{"compound": "KScAg4O4", "space_group": "I-4m2, no. 119", "system": "at 20 GPa", "method": "DFT (LDA)", "theoretical Eg (direct) [eV]": 1.022}
{"compound": "YAuO2", "space_group": "P63/mmc, no. 194", "system": "+3% (0001) biaxial strain, out-of-plane dimension fixed", "method": "DFT-PBE", "theoretical Eg (direct) [eV]": 2.855}
{"compound": "beta-quartz germanium dioxide", "method": "DFT-PBEsol", "theoretical Eg (direct) [eV]": 3.017, "experimental value": "GeO2 (rutile, P42/mnm): band gap 4.68 eV"}
{"compound": "ordered AgTa0.5Nb0.5O3", "space_group": "P4/m, no. 83", "method": "HSE06@PBE", "theoretical Eg (direct) [eV]": 3.074}
{"compound": "zirconium tetrachloride", "space_group": "P2/c, no. 13", "system": "uniaxial ε_[010] = -4.5%, ε⊥ = 0", "method": "PBE+D3(BJ)", "theoretical Eg (direct) [eV]": 3.461}
{"compound": "ordered Hf0.75Zr0.25O2", "space_group": "P-43m, no. 215", "method": "DFT-HSE06", "theoretical Eg (direct) [eV]": 5.998}
{"compound": "BiSb3SeTe5", "space_group": "Cm, no. 8", "system": "-3% (001) biaxial strain", "method": "PBEsol+D3(BJ)", "theoretical Eg (direct) [eV]": 0.249}
{"compound": "Sr3GaNbO7", "space_group": "I4mm, no. 107", "method": "DFT-HSE06", "theoretical Eg (direct) [eV]": 2.231}
{"compound": "GeBiSb3Te7", "space_group": "P3m1, no. 156", "system": "-1.2% (0001) biaxial strain", "method": "rev-vdW-DF2", "theoretical Eg (direct) [eV]": 0.234}
{"compound": "SnSSe", "space_group": "C2/m, no. 12", "method": "PBE0@PBE", "theoretical Eg (direct) [eV]": 2.347}
{"compound": "cadmium diphosphide", "space_group": "I4122, no. 98", "method": "DFT-r2SCAN", "theoretical Eg (direct) [eV]": 1.874, "experimental value": "CdP2 (P43212): band gap 2.02 eV (single crystal, 293 K)"}
{"compound": "ordered Ti0.5Zr0.5S2", "space_group": "P-3m1, no. 164", "system": "same cell size and shape as HfZrS4", "method": "DFT (LDA)", "theoretical Eg (direct) [eV]": 0.300}